Cs2PbGeI2Br4 (I4/mmm)
functional: DFT-r2SCAN
remark: doubtful: it includes the strain energy of another functional's geometry
mixing enthalpy with respect to Fm-3m Cs2PbGeI6 and Fm-3m Cs2PbGeBr6: 7.134 meV/atom

TiVO4(100) (Cmmm), 9.8 Å slab
functional: DFT-PBE
specific surface energy: 0.57 J/m²

ordered GeS0.5Se0.5, neutral Ge vacancy defect (VGe) (next to 2 S and 1 Se) in a sheet, 36-atom cell, μi = μi(pure element)
functional: DFT-r2SCAN
remark: doubtful: it includes the strain energy of another functional's geometry
formation energy E_f: 0.53 eV

hexagonal pentatantalum trisilicide (P6_3/mcm), neutral Si-on-Ta antisite defect (SiTa) (8-fold site), 32-atom supercell
functional: DFT-PBEsol
electronic density of states near the Fermi level (within about 0.4 eV): 0.628 states/eV per atom

ordered W0.5Mo0.5Ge0.5Si1.5(010) (Amm2), 4.6 Å slab
functional: DFT-PBEsol
remark: doubtful
electronic density of states near the Fermi level (within about 0.2 eV): 0.734 states/eV per atom

HfSnO4(001) (P2/c), 5.3 Å slab
functional: DFT-PBE
calculated bandgap energy: 2.03 eV

MgCd2Zn3O6 (P3m1), substitutional Ga on the Cd site (GaCd) (site 2 of 2), 1-in-6 replacement
functional: DFT (LDA)
calculated gap between the highest occupied and lowest unoccupied levels: 0.000 eV

Ba3PbS2O10 (Cm)
functional: PW91
atomic volume: 17.8 Å³/atom

Mo3SeS5 (Cm), free-standing 2D crystal, 2L
functional: PBE+D3(BJ)
remark: doubtful
electron affinity χ: 3.95 eV

orthorhombic SiP (Cmc21), sheet, 1 layer
functional: DFT-HSE06
calculated direct gap Eg,dir: 2.695 eV
measured: bulk SiP (Cmc21): band gap 1.71 eV

magnesium metagermanate (MgGeO3) (R32)
functional: DFT-HSE06
calculated bandgap energy: 4.81 eV
measured: MgGeO3 (Pbca): optical gap 5.68 eV (polycrystal, 295 K, diffuse reflectance)

In2GaP2Sb(11-20) (P3m1), 6.4 Å slab
functional: DFT-PBEsol
ionization potential: 4.97 eV